DFT results

Within PET-OMAD-S (machine-learned potential), GeTe (P63/mmc) is found to have an elastic Debye temperature of 230.0 K. In the lab, GeTe (trigonal, distorted NaCl, R3m) shows a Debye temperature of 205 K (calorimetric, 3-D Debye fit to heat capacity, 50 K to room temperature).

InNaO (P4/mmm) was studied in MACE-MPA-0 (machine-learned potential), where its elastic Debye temperature equals 352.5 K.

BrCs2IO6 (Cm) was studied in revPBE+D3(BJ), where its elastic Debye temperature equals 196.1 K.

Ba2HgO6Te (Fm-3m) was studied in PBEsol, where its elastic Debye temperature equals 282.8 K.

Within PET-OMAD-S (machine-learned potential), Ga7BP8 (Pm) is found to have an elastic Debye temperature of 445.8 K.

fcc iron was studied in PBE (remark: not the ground state), where its elastic Debye temperature equals 603.3 K. When Fe (Im-3m) is measured, the Debye temperature is 472 K (single crystal, from elastic constants, from low-temperature single-crystal elastic constants).

ordered Ga0.2Al0.8P (Imm2) was studied in MACE-MPA-0+D3(BJ) (machine-learned potential), where its elastic Debye temperature equals 484.8 K.

Within vdW-DF-C09, RuW (P-6m2) is found to have an elastic Debye temperature of 388.3 K.

Within PBE, ordered Cd0.5Zn0.5O (P3m1) is found to have an elastic Debye temperature of 224.7 K.

Within PBEsol, CuAu-ordered In0.5Ga0.5P (P-4m2) is found to have an elastic Debye temperature of 350.5 K.

Within PBEsol, CaLiSb (P4/nmm) is found to have an elastic Debye temperature of 308.5 K.

Ga4AsPSb2 (Pm) was studied in PBE (remark: doubtful), where its elastic Debye temperature equals 294.9 K.

HfZrSe4 (P21/m) was studied in PBEsol, where its elastic Debye temperature equals 252.7 K.

Within PBE+U, HfLa2O6Pb (R-3) is found to have an elastic Debye temperature of 312.9 K.

AsCsI2Sr2 (P-6m2) was studied in PBEsol, where its elastic Debye temperature equals 165.0 K.

Within PBE, CdMgTe3Zn (P3m1) is found to have an elastic Debye temperature of 181.4 K.